Computed values

formula, symmetry, case, theory, result, experiment
L10 iron palladium, -, under an applied pressure of 1.5 GPa, SCAN, electronic DOS in a window of about ±0.2 eV centered on the Fermi energy 0.609 states/eV per atom; average Fermi velocity 5.102 10⁵ m/s; spin polarization near the Fermi level -59.19 %; highest spin magnetic moment among all atomic sites 3.222 Bohr magnetons, "FePd (P4/mmm) at ambient pressure: ordered moment 3.01 μB (for Fe, extrapolated from room temperature to 0 K, by neutron diffraction)"
ilmenite-type MnSnO3, R-3, -1.5% biaxial strain in the (0001) plane, r2SCAN, net spin moment 0.0 μ_B/atom, -
Ta2NbCo9, P-3m1, -1.5% uniaxial strain along [11-20], LDA, electronic DOS in a window of about ±0.4 eV centered on the Fermi energy 1.144 states/eV per atom, -
trigonal ordered W₀.₅Mo₀.₅N, "P3m1, No. 156", "ordered, space group P3m1, 12% unlike pairs", PBEsol, cell volume per atom 10 A^3/atom, -
monoclinic NiPS₃ (nickel thiophosphate), "C2/m, No. 12", -, PBE+D3(BJ), minimum distance from Ni to its nearest neighbors 2.406 Å; longest center-to-vertex distance in the Ni coordination polyhedron 2.410 Å, -
TiCl2, Fm-3m, -, PBE, cell volume per atom 20 A^3/atom, -
cubic Tl₃TaSe₄ (thallium tantalum selenide), "I4̄3m, No. 217", -, revPBE, harmonic average of the effective mass of holes over crystal directions 1.108 m_0, -
copper aluminate spinel, -, -, PBEsol, cell volume per atom 9 A^3/atom, volume 9.33 Å³/atom (diffraction)